Computed values

Crystal	Space group	Functional	Volume [Å³ per atom]	experiment
YRhGa	Pnma	r²SCAN	19	-
Cs3Rb4Au5O2	Immm	r²SCAN	34	-
Sr2Ca3Sb3	P63/mcm	r²SCAN+rVV10	33	-
Zn2Ga8Al	C2/m	r²SCAN	19	-
BaYAu2Ge2	P-3m1	r²SCAN	24	-
HfTi2C3	P-3m1	r²SCAN	11	-
Fe3IrSi4	R3	r²SCAN	12	-
KZnSbSe3	P21/m	r²SCAN+rVV10	29	-
CsCd2	Imma	r²SCAN	37	-
K2Ga2As3	P21/c	r²SCAN+rVV10	26	volume = 25.95 Å³/atom (diffraction)
Ca2NiGa2	C2/m	r²SCAN	22	-
Sc4Pd15Sn	P4/mmm	r²SCAN	16	-
YCoIrGe2	I-4m2	r²SCAN	17	-
Ti3NiPd3	C2/m	r²SCAN	15	-
ScInCrCl6	C2	r²SCAN+U+rVV10	28	-
Ho5NiPb3	P63/mcm	r²SCAN	26	-
C30H22Cl4CuN8O4	P-1	r²SCAN+rVV10	10	-
Y8PtP3Te4	R-3m	r²SCAN+rVV10	26	-
RbPbMoF6	Imma	r²SCAN+U	18	-
Sr3Ag4Sn4	Immm	r²SCAN	28	-
SrCa5O6	C2/m	r²SCAN	14	-
Na3Ce2NpSe6	C2/m	r²SCAN+rVV10	27	-
SrIrSi	P213	r²SCAN	23	-
Tl3AgI5	P-62c	r²SCAN+rVV10	35	volume = 35.44 Å³/atom (diffraction)
Cr2Cu2As3O	P4/nmm	r²SCAN+rVV10	16	-
Hf9TiIn2	P4/mmm	r²SCAN	21	-
Ac3Mg2TaO9	P-3m1	r²SCAN	13	-
KFe(SO4)2	P-3	r²SCAN+U	13	KFe(SO4)2 (C2/m): volume = 13.72 Å³/atom (diffraction)
HfMnB4	Cmmm	r²SCAN	9	-
LaMg3P3	R-3	r²SCAN	24	-
Cs2PoBr2Cl4	I4/mmm	r²SCAN+rVV10	33	-
NaCeAu2P2	P-3m1	r²SCAN	21	-